DFT results

We ran GFN1-xTB (tight binding) on rhombohedral NbMoS4 in R3m, no. 160 (pressure: 1.5 GPa) and found that its V/N is 16.3 Å^3/atom. We ran r2SCAN on tetragonal Mn2AgAl3 in P4/mmm, no. 123 and found that its net magnetic moment μ is 0.97 μB/atom. We ran PET-OMat-S (machine-learned potential) on monoclinic Ba2LaNbO6 in C2/m, no. 12 (+4.5% shear deformation between [010] and [100]) and found that its strain energy is 3.581 meV/atom and its shear stress σ_s is 1.611 GPa. When monoclinic Sr3Al2In4 in C2/m, no. 12 is calculated with HISS, the V/N is 29.0 Å^3/atom. We ran PBEsol on rocksaline MgWN2 and found that its lowest ω_opt(Γ) (< 0 if imaginary) is 91.15 cm⁻¹. When tetragonal ZrNiGe in P4/nmm, no. 129 is calculated with PBEsol, the calculated energy gap is 0.00 eV. When orthorhombic MgLi2SiS2Se2 in Fmm2, no. 42 is calculated with HSE06 (remark: doubtful: it includes the strain energy of another functional's geometry), the energy relative to the C2 ordering is 4.380 meV/atom. We ran r2SCAN on orthorhombic Mo2InGaO8 in Imm2, no. 44 (pressure: 2.5 GPa) and found that its longest center-to-vertex distance in the Mo coordination polyhedron is 2.043 Å and its (V − V_0)/V_0 is -1.133 %. When tetragonal CrPt9Au2 in P4/mmm, no. 123 is calculated with PBEsol, the formation energy from the elements is -0.05 eV atom⁻¹. We ran LDA on tetragonal HfAgF6 in P4/mmm, no. 123 (P4/mmm atomic arrangement with 33% mixed pairs) and found that its DOS near E_F (about ±0.4 eV) is 0.131 states/eV per atom. When NaCa4Ta3O12 in Im-3m is calculated with r2SCAN, the conduction-band effective mass is 0.73 mₑ. In the lab, LiO (P63/mmc) shows a volume of 8.37 Å³/atom (diffraction). We ran MS2 on hexagonal LiO in P6_3/mmc, no. 194 (initial space group P63/mmc) and found that its V/N is 8.2 Å^3/atom. We ran LDA on Ni5GaSe2 in I4/mmm (-2% biaxial strain in the (001) plane) and found that its DOS near E_F (about ±0.2 eV) is 0.502 states/eV per atom. When Zr3Co2Ga3 in P-62m is calculated with PET-OMat-S (machine-learned potential), the V/N is 16.9 Å^3/atom. We ran MACE-MPA-0 (machine-learned potential) on tetragonal Ca4AuO5 in I4/m, no. 87 (remark: without LO-TO splitting) and found that its highest Γ-point phonon frequency is 371 cm⁻¹. When tetragonal Rb3OsS4 in I4/mmm, no. 139 is calculated with SCAN+rVV10, the net magnetic moment μ is 0.13 μB/atom. We ran r2SCAN on tetragonal Sr5Bi2OSe in P4/mmm, no. 123 and found that its V/N is 32.2 Å^3/atom. We ran PET-OMat-S (machine-learned potential) on trigonal Sc4TiMnCo6 in P-3m1, no. 164 and found that its lowest ω_opt(Γ) (< 0 if imaginary) is 91.33 cm⁻¹. When K2ZrTaN6 in Fm-3m is calculated with HSE06, the formation energy from the elements is 0.58 eV atom⁻¹. When trigonal Hg5Se4Te in P3m1, no. 156 is calculated with optB88-vdW (remark: doubtful: it includes the strain energy of another functional's geometry), the formation energy from the elements is -0.24 eV atom⁻¹. We ran PBEsol on rhombohedral MgZn6S6Se in R3m, no. 160 (pressure: 1 GPa) and found that its hole eff. mass (directional harmonic avg.) is 0.418 mₑ. We ran PBEsol on L10 MnGa in P4/mmm, no. 123 (uniaxially strained by +2% along [110]) (remark: not the ground state) and found that its average Poisson strain is -0.987 %. When hexagonal Mo2AlN in P6_3/mmc, no. 194 is calculated with r2SCAN, the DOS near E_F (about ±0.2 eV) is 0.652 states/eV per atom. We ran r2SCAN+D3(BJ) on monoclinic C2H6Cd in P2_1/c, no. 14 and found that its calculated energy gap is 4.12 eV. When hexagonal WN in P-6m2, no. 187 (uniaxially strained by +3% along [0001]) is calculated with LDA, the DOS near E_F (about ±0.2 eV) is 0.511 states/eV per atom, the avg. Fermi velocity v_F is 7.260 10⁵ m/s, the strain energy is 14.10 meV/atom and the uniaxial stress (+ tensile, − compressive) is 16.54 GPa. We ran HSE06 on tetragonal ScAgCr2O8 in I-4m2, no. 119 (pressure: 12 GPa) and found that its calculated energy gap is 1.44 eV. When orthorhombic Ag7Al in Pmmm, no. 47 is calculated with HSE06, the DOS near E_F (about ±0.2 eV) is 0.227 states/eV per atom. We ran PET-OMat-S (machine-learned potential) on NaGaBi in C2/m (+1.2% shear strain between [100] and [010]) (remark: doubtful: it relaxed to a cell whose proportions differ from the given one's by over 8%) and found that its strain energy is 0.080 meV/atom and its shear stress σ_s is 0.074 GPa. In experiments on unstrained URhAl (P-62m), the saturation moment per atom is 0.35 μB (single crystal, 2 K, SQUID magnetometry). We ran PBEsol on hexagonal URhAl in P-62m, no. 189 (uniaxially strained by +0.75% along [0001]) and found that its net magnetic moment μ is 0.60 μB/atom. When SrCaIrRh3 in R3m is calculated with vdW-DF (remark: doubtful: it includes the strain energy of another functional's geometry), the formation energy from the elements is -0.46 eV atom⁻¹. When hexagonal BaSrSi4 in P6/mmm, no. 191 (in the BaCaSi4 lattice) is calculated with HSEsol, the calculated energy gap is 0.00 eV. We ran PET-MAD-S 1.6 (machine-learned potential) on monoclinic La2Au2Cu in C2/m, no. 12 and found that its shear modulus (VRH average) is 17.79 GPa, its Young's modulus E in the Hill approximation is 48.80 GPa, its Poisson's ratio ν_H in the Hill approximation is 0.371, its polycrystalline longitudinal elastic wave velocity v_l is 2.935 km s⁻¹, its shear sound speed (polycrystalline) is 1.328 km s⁻¹ and its Debye temperature from elastic constants is 154.1 K.